Simulation summary

According to r2SCAN meta-GGA, orthorhombic ScInN$_2$ (Pmmn) (remark: doubtful) has an average electron effective mass of 0.73 m_0.

As measured, Cu2ZnSnS4 (I-42m) has a thermal conductivity of 3 W/(m K) (300 K, measured total conductivity of a poor electrical conductor). At the r2SCAN meta-GGA level, stannite CZTS shows an average κ$_L$ at 300 K of 9.805 W m⁻¹ K⁻¹, an in-plane (⊥ c) lattice thermal conductivity at 300 K of 10.04 W m⁻¹ K⁻¹, a κ$_{ph}$ ∥ c at 300 K of 9.331 W m⁻¹ K⁻¹ and an isotopically pure lattice thermal conductivity κ$_{pure}$ at 300 K, averaged over x, y and z of 9.933 W m⁻¹ K⁻¹.

According to DFT-LDA, cubic vanadium dioxide (Fm-3m) (lattice parameters set to CrO$_2$ values) has a density of electronic states g(E) within roughly 0.2 eV on either side of the Fermi level of 0.658 states/eV per atom, a Fermi velocity averaged over the Fermi surface of 1.493 10⁵ m/s, a spin polarization ratio near the Fermi energy of 99.99 % and a highest spin magnetic moment among all atomic sites of 0.992 μ_B.

According to HSE06 hybrid DFT, tetragonal NiCuN (P4/nmm) (pressure: 12 GPa) (remark: doubtful: it relaxed to a cell whose proportions differ from the given one's by over 8%) has an average volume per atom of 9.3 Å³/atom.

According to r2SCAN meta-GGA, hexagonal Nb$_4$Se$_3$S (P-6m2) (pressure: 10 GPa) has an average volume per atom of 16.5 Å³/atom.

At the HSE06 hybrid DFT level, cubic Li$_6$NO$_5$I (F-43m) shows an average electron effective mass of 0.94 m_0.

At the rVV10 level, rhombohedral InGaSe$_2$ (R3m) shows an average volume per atom of 28.1 Å³/atom.

At the HSE06 hybrid DFT level, hexagonal MoPt (P-6m2) (lattice parameters set to MoRu values) shows a calculated electronic band gap of 0.00 eV.